With PBE, we obtain for Ge_{Si}^{0} (site 3 of 5) in GeSi2 in #8 (36-atom cell, Ge-rich) (remark: doubtful: it includes the strain energy of another functional's geometry) a defect formation enthalpy ΔHf of 0.1 eV. Calculations on Cd substituting for Ga in GaAl3O6 in R3 (1 in 4) with r²SCAN yield a total spin magnetic moment of the cell of 1 Bohr magnetons and a maximum atom-resolved spin moment of 0.115 Bohr magnetons. With LDA, we obtain for As_{Si} in WSiGe in #65 (1 in 12) a density of states N(E) averaged over approximately EF ± 0.4 eV of 0.216 states/eV per atom. With r²SCAN, we obtain for the BeZn2S2Se(11-20) surface in #156 (7.5 Å film) an electron affinity of 3.0 eV. As measured, TiO2 (anatase, I41/amd) has a mean surface energy of 0.74 J/m² (anhydrous surface). With PBE, we obtain for the anatase TiO2(110) surface (5.3 Å film) (remark: doubtful: it includes the strain energy of another functional's geometry) a surface energy per unit area of 0.9 J/m2. In the lab, the (110) surface of GaP (F-43m) shows an ionisation energy of 6.01 eV ((110) face). Calculations on the GaP(110) surface (9.7 Å film) with PBEsol yield an ionization potential (IP) of 5.4 eV. With PBE, we obtain for a film with its surfaces parallel to the (111) planes of Ru (about 11 Å thick, with Rh for the outermost Ru) a density of states N(E) averaged over approximately EF ± 0.2 eV of 1.355 states/eV per atom. Calculations on YGaAl2O6 in #146 with GW (G0W0 from PBEsol) yield a calculated band gap of 6.4 eV. With PET-OMAD-S (machine-learned potential), we obtain for Zr_{Cu}^{0} in ZrCuSi2 in #129 (32-atom cell, from the pure elements) a defect formation enthalpy ΔHf of 1.4 eV. With PBE, we obtain for K2Na5AgSe4 in Cm a hole effective mass (harmonic mean over directions) of 1.321 m₀. With LDA, we obtain for La7RuPdTe2 in #8 a density of states N(E) averaged over approximately EF ± 0.4 eV of 1.034 states/eV per atom. With PBEsol, we obtain for a neutral C-on-Ge antisite (site 1 of 5) in SnSi5Ge5C in Pm (24-atom cell, from the pure elements) a defect formation enthalpy ΔHf of 2.1 eV. When ScN (Fm-3m) is measured, the volume is 11.39 Å³/atom (diffraction). Calculations on cubic ScN with PBE yield an average volume per atom of 12 Å³/atom. With PBEsol, we obtain for TiVSi4 in C2 a cell parameter a of 3.451 Å, a unit-cell edge length b of 13.02 Å and a unit-cell edge length c of 3.551 Å. Calculations on the double perovskite LiLa2RuO6(010) surface (11.6 Å film) with r²SCAN+D3(BJ)-ATM (remark: not the ground state) yield an electron affinity of 4.4 eV. With PBEsol, we obtain for the alpha-ZrSi(100) surface (3.5 Å film) a surface energy per unit area of 2.5 J/m2. With LDA, we obtain for a neutral H interstitial in Si3C in P3m1 (36-atom cell) a density of states N(E) averaged over approximately EF ± 0.4 eV of 0.192 states/eV per atom. Experimentally, GaN (P63mc) has an ionisation energy of 7.5 eV (p-type; sum of electron affinity and band gap). With PBEsol, we obtain for the GaN(10-10) surface (8.3 Å film) an ionization potential (IP) of 5.7 eV. Calculations on a 2D form of berndtite (SnS2) in #164 (1 layer) with r²SCAN+D3(BJ) yield a hole effective mass (harmonic mean over directions) of 0.453 m₀. Calculations on V_{Al}^{0} (site 2 of 2) in GaAl2Sb3 in #156 (24-atom cell) with r²SCAN yield an average outward breathing displacement of the defect's nearest neighbours of -0.191 Å and a maximum displacement of a host atom from its unrelaxed position of 0.233 Å. Calculations on V_{Na}^{0} in NaBiSeTe in #160 (28-atom cell) with PBE (remark: doubtful) yield a total spin magnetic moment of the cell of 0.442 Bohr magnetons and a maximum atom-resolved spin moment of 0.023 Bohr magnetons. With PBEsol, we obtain for the AgRhO2(10-10) surface in #194 (13.2 Å film) a mean nearest-neighbour distance of 2.030 Å, a slab thickness between the outermost nuclei of 12.18 Å and a minimum interatomic distance of 1.971 Å. With SevenNet-0 (machine-learned potential), we obtain for V_{B}^{0} (next to 4 P) in B3P2As in #119 (30-atom cell, from the pure elements) a defect formation enthalpy ΔHf of 1.8 eV. With CHGNet 0.3.0 (machine-learned potential), we obtain for the AlN(11-20) surface (4.7 Å film) a surface energy per unit area of 1.7 J/m2.